Simulation summary

| Compound | Symmetry | System | Method | Result | expt. |
|---|---|---|---|---|---|
| sulvanite-type Cu3TaS4 | P-43m | - | r2SCAN+D3(BJ)-ATM | calculated energy gap 2.09 eV | band gap 2.83 eV (powder, optical spectroscopy) |
| PtSe2 | - | nanosheet, uniaxially strained in-plane by +2.4%, normal to a shortest lattice vector | PET-OMat-S (machine-learned potential) | strain energy 4.325 meV/atom; uniaxial membrane stress (negative in compression) 1.454 N/m | - |
| In3Al4P4As3 | R3m | - | PBE | calculated E_g^dir 0.770 eV | - |
| Ge2SSe | Pmn21, #31 | +2.4% (010) biaxial strain, out-of-plane dimension fixed | rev-vdW-DF2 | calculated energy gap 1.11 eV | unstrained Ge2SSe (alloy, Pnma): band gap 1.38 eV (polarised absorption and photoreflectance) |